First-principles data

With DFT-PBEsol, we obtain for Fe₂Pd₇ (P6̄2m, no. 189) a volume of 14.1 Å³/atom.

Calculations on Br₆MgSbTl (P312, no. 149) (under an applied pressure of 2 GPa) with GLLB-SC yield an electron effective mass of 1.05 m_e.

Calculations on Bi₂Ti₆Zn (P6̄2m, no. 189) (lattice fixed to that of Zr₆ZnBi₂) with AM05 yield a density of states within about 0.2 eV of the Fermi level of 0.942 states/eV per atom.

With MS2, we obtain for rock-salt NY ([001] axis strained uniaxially by +0.75%) a calculated band gap of 0.38 eV. In experiments on unstrained NY (Fm-3m), the band gap is 1.5 eV.

With MACE-MPA-0 (machine-learned potential), we obtain for Mo2RhPt (Cmmm) a lowest optical phonon at the zone centre (negative if imaginary) of 50.56 cm⁻¹.

Calculations on AlGaSSe₂ (P1, no. 1) with SG4 yield a hole mass (harmonic mean over directions) of 0.422 m_e and an energy relative to the Pmm2 order of 1.136 meV/atom.

Calculations on CaNO₂Ta (P4mm, no. 99) with DFT-HSE06 yield a calculated band gap of 3.47 eV. In experiments on CaNO2Ta (orthorhombic perovskite, Pnma), the band gap is 2.4 eV (powder, diffuse reflectance).

With optB88-vdW, we obtain for CdCu₂Ge₃Sr₂ (Amm2, no. 38) a formation energy of -0.34 eV/atom.

With DFT (LDA), we obtain for SnU (P4/mmm, no. 123) a density of states within about 0.2 eV of the Fermi level of 2.244 states/eV per atom, a mean Fermi velocity of 1.655 10⁵ m/s, a spin polarisation near the Fermi level of 42.93 % and a largest spin moment on one atom of 1.577 μB.

Calculations on NiAs-type SV (under an applied pressure of 10 GPa) with DFT-HSE06 yield a density of states within about 0.2 eV of the Fermi level of 0.529 states/eV per atom and a mean Fermi velocity of 5.450 10⁵ m/s.

Calculations on CdHf₄Mg₃Ni₆ (Pm, no. 6) with PET-OMat-S (machine-learned potential) yield a formation energy of -0.22 eV/atom.

Calculations on KNbI5Cl (P1) with DFT-PBEsol yield a formation energy of -0.99 eV/atom.